- lanthanum yttrium oxide (space group P3m1, no. 156), -0.75% [0001] uniaxial strain: PBE volume per atom 15.2 Å^3/atom
- lithium metasilicate (space group Cmc2$_1$, no. 36), -3.6% (001) biaxial strain: rev-vdW-DF2 volume per atom 9.5 Å^3/atom; vs experimental value: unstrained Li2SiO3 (Cmc21): volume = 9.83 Å³/atom (298 K, diffraction)
- Si2N2O (space group Cmc21): SevenNet-0 (machine-learned potential) volume per atom 12.2 Å^3/atom; vs experimental value: volume = 11.82 Å³/atom (diffraction)
- MgZn$_3$O$_4$ (space group C2/m, no. 12): r2SCAN volume per atom 9.6 Å^3/atom